First-principles data

compound & symmetry & system & method & cell volume per atom [Å^3/atom] & measured \\
\hline
Er3Mn3Co8B4 & P6/mmm & - & PBE & 12 & - \\
NiFe & Pm-3m & at 2.5 GPa & PBE & 12 & NiFe (P4/mmm) at ambient pressure: volume 11.49 Å³/atom (diffraction) \\
Ta2O4S & C2/m & at 6 GPa & SevenNet-0 (machine-learned potential) & 20 & - \\
ZnIn5 & R32 & - & r²SCAN & 25 & - \\
AuCo2Sn & P-6m2 & spins alternating (0001) planes & PBEsol & 16 & - \\
CuSnPbBr6 & P312 & at 8 GPa & PBEsol & 25 & - \\
La2TiScO6 & R-3 & - & SevenNet-l3i5 (machine-learned potential) & 13 & - \\
Pb3As2O8 & C2 & - & r²SCAN & 15 & Pb3As2O8 (P21/c): volume 15.04 Å³/atom (diffraction) \\
RuNi3Si4 & Pm & - & GFN1-xTB (tight binding) & 14 & - \\
Mg2Zn2Si4P3N5 & P1 & -1% uniaxial strain along [100] & PET-OMat-S (machine-learned potential) & 14 & - \\
Ge3Sn & P-4m2 & - & PBEsol & 26 & - \\
RhNi2 & P-3m1 & - & MACE-MPA-0 (machine-learned potential) & 12 & - \\
InGaP2 & R3m & - & GFN1-xTB (tight binding) & 24 & - \\
La2NiO4 & Fmmm & +1.2% biaxial strain in the (110) plane & PET-OMat-S (machine-learned potential) & 14 & unstrained La2NiO4 (Cmce): volume 13.44 Å³/atom (diffraction) \\
Te2MoO9 & Cmmm & - & MACE-MPA-0 (machine-learned potential) & 15 & - \\
In4GaSb5 & Imm2 & - & PBE & 35 & - \\